First-principles data

optB88-vdW gives hafnium zirconium tin sulfide (HfZrSn2S8) [Pm] (remark: doubtful: it includes the strain energy of another functional's geometry) a formation enthalpy of -1.09 eV atom⁻¹.

r2SCAN predicts that Pt6SiGe3 [C2/m] (remark: doubtful: it includes the strain energy of another functional's geometry) has an energy of mixing ΔE_mix (reference states: Pt3Ge2 and Pt3Si2, both in space group Cmcm) of 8.705 meV/atom.

PBEsol gives ScAl3N4 [Pm-3m] a formation enthalpy of -1.42 eV atom⁻¹.

PW91 predicts that an O substitutional on N (ON) (next to 3 Nb, 2 Ta and 1 Zr) in zirconium tantalum niobium nitride (ZrTa2Nb3N6) [Amm2] (8.33% O) has a mean density of states in a window of roughly ±0.4 eV centred on E_F of 0.256 states/eV per atom.

MACE-MPA-0 (machine-learned potential) predicts that Ge2N2O [Cmc21] has an atomic volume of 14.2 Å3/atom. In experiments on it, the volume is 13.68 Å³/atom (diffraction).

PET-OMat-S (machine-learned potential) gives the (10-10) face of CoCu intermetallic [P63/mmc] (4.3 Å film) an E_surf of 1.78 J m-2.

PBE predicts that the (001) face of aurostibite (gold diantimonide) (13.3 Å film) has a work function of 4.38 eV.

HSE06@PBE predicts that molybdenum tungsten sulfide (MoWS4) [P-6m2] has a calculated maximum gap around the Fermi energy of 1.333 eV and a calculated gap between the highest occupied and lowest unoccupied levels of 1.333 eV. Measurements on MoWS4 (alloy, P63/mmc) find a band gap of 1.4 eV (photoluminescence at ambient conditions).

PBEsol predicts that a (111)-cut slab of columbium (about 10 Å thick) has a calculated energy gap of 0.00 eV.

r2SCAN gives the (11-20) face of silver aluminum ditelluride [R-3m] (4.1 Å film) (remark: doubtful: it includes the strain energy of another functional's geometry) an E_surf of 0.05 J m-2.

r2SCAN+D4 gives In6Te2SeS3 [Cm] an electron effective mass of 0.15 m0.

PBEsol gives a Zn substitutional on Ga (ZnGa) in yttrium scandium gallium nitride (YScGaN3) [P3m1] (1 in 4) (remark: doubtful: the moment doesn't fit the electron count, so bands are partly filled on this k-mesh) a total magnetic moment per cell of 0.534 μB and a largest single-site spin moment (m_max) of 0.047 μB.

PBEsol gives the (10-10) face of RhCo intermetallic [P63/mmc] (4.5 Å film) a work function of 5.14 eV.

PBE predicts that the (100) face of lead tin sulfide (PbSnS2) [C2/m] (8.2 Å film) has an electron affinity (EA) of 3.42 eV.

LDA predicts that titanium niobium nitride (TiNbN2) [I41/amd] (remark: doubtful: it includes the strain energy of another functional's geometry) has a formation enthalpy of -2.03 eV atom⁻¹.

PBEsol predicts that In substituting for Sn in Nb6SnPb [Pm-3] (1 in 4) (remark: doubtful) has a mean density of states in a window of roughly ±0.4 eV centred on E_F of 1.075 states/eV per atom.

PBE gives the (11-20) face of CoFe intermetallic [P-6m2] (4.9 Å film) (remark: doubtful) a mean nearest-neighbour distance of 2.330 Å, a slab thickness between the outermost nuclei of 3.539 Å and a shortest nearest-neighbor distance of 2.317 Å.

r2SCAN gives the (100) face of tin silicide (SnSi2) [I-4m2] (6.1 Å film, hydrogen-capped) an electron affinity (EA) of 3.54 eV.

LDA predicts that a Nb substitutional on Mo (NbMo) (site 2 of 2) in a sheet of tungsten molybdenum rhenium sulfide (WMo2ReS8) (25% Nb) has a work function of 4.81 eV.

SevenNet-0 (machine-learned potential) predicts that a neutral N interstitial in Co [Fm-3m] (27-atom cell, from the pure elements) has a formation enthalpy of 0.92 eV.

MACE-MPA-0 (machine-learned potential) gives a Ti substitutional on Hf (TiHf) in NaCl-type hafnium(IV) carbide (1 in 16) a substitution energy E_sub of 0.67 eV.

r2SCAN predicts that a F substitutional on O (FO) (site 1 of 2) in titanium oxide (Ti3O) [P-31c] (1 in 12) has a substitution energy E_sub of 2.06 eV.

PBE gives Co substituting for Si (site 3 of 6) in Si6Ge5Sn [P3m1] (1 in 18) (remark: doubtful: it includes the strain energy of another functional's geometry) a substitution energy E_sub of 1.55 eV.

SCAN gives a Ta substitutional on Mo (TaMo) in tungsten molybdenum telluride (WMoTe4) [P-6m2] (1 in 4) (remark: doubtful: it includes the strain energy of another functional's geometry) a substitution energy E_sub of 0.05 eV.

r2SCAN predicts that zirconium(IV) oxide [Pnma] has an atomic volume of 21.2 Å3/atom. In experiments on ZrO2 (P21/c), the volume is 11.73 Å³/atom (298 K, diffraction).

PET-OMat-S (machine-learned potential) predicts that the (11-20) face of InAlPSb [R3m] (6.4 Å film) has an E_surf of 0.37 J m-2.

PBEsol gives ditantalum pentoxide [Pmmn] an atomic volume of 13.8 Å3/atom. Measurements on Ta2O5 (Pmmm) find a volume of 12.73 Å³/atom (diffraction).

PBE+D3(BJ) gives an isolated sheet of WSeTe [R3m] (3 layers) a mean nearest-neighbour distance of 2.605 Å, a vertical height h between the lowest and highest atoms of 16.86 Å and an average spacing between neighboring layers of 6.675 Å.

PBEsol predicts that the (100) face of tungsten iron cobalt phosphide (WFeCo2P2) [Pmn21] (5.4 Å film) has a mean density of states in a window of roughly ±0.2 eV centred on E_F of 0.943 states/eV per atom, a spin polarisation in the vicinity of the Fermi level of -0.26 % and a largest single-site spin moment (m_max) of 1.440 μB.

rSCAN gives an isolated sheet of GeBi2Te4 [R3m] (1 layer) (remark: doubtful) an electron affinity (EA) of 4.18 eV.

PBE predicts that scandium indium aluminum nitride (Sc2InAl2N5) [C2/m] (remark: without LO-TO splitting) has an ω_max(Γ) of 651 cm^-1.

SevenNet-l3i5 (machine-learned potential) predicts that substitutional Ti (TiFe) in bcc elemental iron (1 in 32) has a substitution energy E_sub of -0.88 eV.